orthorhombic NaBa3Nd3Si6O20 [Ama2] | HSE06 (remark: 4f levels left out) | calculated E_gap 6.30 eV
cubic Ge4Re3Te3 [Im-3m] | HSE06 | calculated E_gap 1.07 eV
hexagonal SrAgAs [P6_3/mmc] | HSE06 | calculated E_gap 0.38 eV
β-cristobalite-type GeO2 [I-42d] | HSE06 | calculated E_gap 5.81 eV [experiment: GeO2 (rutile, P42/mnm): band gap 4.68 eV (10 K, optical absorption)]
orthorhombic Nd2BeO4 [Pna2_1] | r2SCAN (remark: 4f levels left out) | calculated E_gap 4.07 eV
trigonal ordered In0.5Ga0.25Al0.25Se [P3m1] | DD-RSH-CAM with spin-orbit coupling | calculated E_gap 2.06 eV
KNa3Li4(O2)4 [P-3m1] | DD-r2SCANH | calculated E_gap 6.11 eV
hexagonal Cu9Al3Ge [P6_3/m] | r2SCAN | calculated E_gap 0.00 eV
cubic BeAl2S4 [Fd-3m] | HSE06 | calculated E_gap 3.16 eV
cubic LiZrIrSn [F-43m] | r2SCANh | calculated E_gap 2.29 eV
rhombohedral ordered GeSe0.2S0.8 [R3m] | r2SCAN | calculated E_gap 0.30 eV
orthorhombic CuFe2P2N5 [Cmc2_1] | HSE06 | calculated E_gap 3.12 eV
MoCrP4 [Cm] | HSE06 | calculated E_gap 0.00 eV
tetragonal Zr3Zn [P4/mmm] | r2SCAN | calculated E_gap 0.00 eV
cubic ScN | HSE06 | calculated E_gap 0.91 eV [experiment: band gap 0.9 eV]
α-LiMgP | DD-r2SCANH | calculated E_gap 2.63 eV [experiment: band gap 2.43 eV (optical)]
Ni5Al6O14 [P-1] | HSE06 | calculated E_gap 4.56 eV
HgMo2Te4 [R-3m] | r2SCAN+rVV10 | calculated E_gap 1.01 eV
tetragonal HgCd2SeS2 [I-4m2] | HSE06 | calculated E_gap 1.30 eV
cubic Y3Al3V2O12 [Ia-3d] | HSE06 | calculated E_gap 3.19 eV
triclinic SnGe4Si2 [P-1] | HSE06 | calculated E_gap 0.88 eV
Mn4Al5Si3 [P4mm] | HSE06 | calculated E_gap 0.00 eV
orthorhombic HgNb2O6 [Pbcn] | HSE06 | calculated E_gap 4.31 eV
tetragonal NaRhPdSb [P4/nmm] | PBEsol | calculated E_gap 0.00 eV
ScIn(PO4)2 [I-4m2] | HSE06 | calculated E_gap 5.96 eV
hexagonal Cu3Ge [P6_3cm] | r2SCAN | calculated E_gap 0.00 eV
W2Mo5Tc4RuAl2 [P4/mmm] | PBEsol | calculated E_gap 0.00 eV
TlNbI3Br2Cl [P1] | G0W0 with spin-orbit coupling | calculated E_gap 1.93 eV
Sr4Mn3O10 [Cmce] | r2SCAN+U | calculated E_gap 2.57 eV
PdPtS2 [Pmna] | HSE06 | calculated E_gap 1.26 eV
Ca2AgCuO4 [Cmce] | HSE06 | calculated E_gap 0.91 eV
orthorhombic ordered Sr0.75Ca0.25B2O4 [Pba2] | r2SCAN | calculated E_gap 5.77 eV